First-principles data

## MoS2 in P-6m2, at 2 GPa
rev-vdW-DF2 results
V/N: 18 Å3/atom
expt.: MoS2 (R3m) at ambient pressure: volume 17.61 Å³/atom (diffraction)

## MnGaAl₃ in Imma, #74, +0.75% (001) biaxial strain
DFT-PBEsol results
V/N: 15 Å3/atom

## L11 PtCu in R-3m, -1.5% uniaxial strain along [11-20]
DFT-PBEsol results
V/N: 13 Å3/atom

## HfSn₃S₆Se₂ in P3m1, #156
HSE06+D3 results
V/N: 24 Å3/atom

## Co₅Pd₂Ni₅ in C2/m, #12
DFT-r2SCAN results
V/N: 11 Å3/atom

## C₄H₅IN₂O in P-1, #2, at 2 GPa
rVV10 results
V/N: 11 Å3/atom
expt.: C4H5IN2O (P-1) at ambient pressure: volume 12.42 Å³/atom (296 K, diffraction)

## MnFe6Ge in P-6m2, +3.6% uniaxial strain along [11-20]
SevenNet-0 (machine-learned potential) results
V/N: 12 Å3/atom

## ZrTaSi3C5 in Cm
DFT-r2SCAN results
V/N: 12 Å3/atom

## platinum(II) oxide (PtO) in P4₂/m, #84
DFT-PBEsol results
V/N: 12 Å3/atom
expt.: PtO (P42/mmc): volume 12.34 Å³/atom (diffraction)

## Ta₂Hf₅ in C2/m, #12
DFT-r2SCAN results
V/N: 21 Å3/atom

## KBaAs in F-43m, #216
DFT-PBEsol results
V/N: 38 Å3/atom

## ordered Sn₀.₅Ge₀.₂₅Si₀.₂₅ in P-6m2, #187
DFT-PBEsol results
V/N: 28 Å3/atom

## Ru2Co2Cu2AlGa in P4mm
DFT-r2SCAN results
remark: doubtful
V/N: 12 Å3/atom

## LaPtSbO₆ in P312, #149
DFT-PBEsol results
V/N: 14 Å3/atom

## CaTl₂As₂ in P6₃/mmc, #194
optB88-vdW results
V/N: 30 Å3/atom

## C6Cl6 in P21/c
r2SCAN+D3(BJ) results
V/N: 18 Å3/atom

## YMn₂P₂ in I4/mmm, #139
DFT-PBEsol results
V/N: 14 Å3/atom

## KSbBr₄ in C2/m, #12
SevenNet-0+D3(BJ) (machine-learned potential) results
V/N: 34 Å3/atom

## Ni2PbGa2 in P63/mmc
DFT-HSE06 results
V/N: 17 Å3/atom

## HfNb₂P in Cmcm, #63, at 10 GPa
BEEF-vdW results
V/N: 17 Å3/atom

## W₃GaC₂ in P6₃/mmc, #194
HSE03 results
V/N: 12 Å3/atom

## ReO3-type scandium fluoride, uniaxially strained by -3% along [110]
MACE-MPA-0 (machine-learned potential) results
V/N: 17 Å3/atom
expt.: unstrained ScF3 (Pm-3m): volume 16.15 Å³/atom (300 K, diffraction)

## Li₂CdSnS₄ in I-42m, #121
vdW-DF3-opt2 results
V/N: 22 Å3/atom
expt.: Li2CdSnS4 (Pmn21): volume 22.48 Å³/atom (296 K, diffraction)

## B4P3Bi in Amm2
GFN1-xTB (tight binding) results
V/N: 14 Å3/atom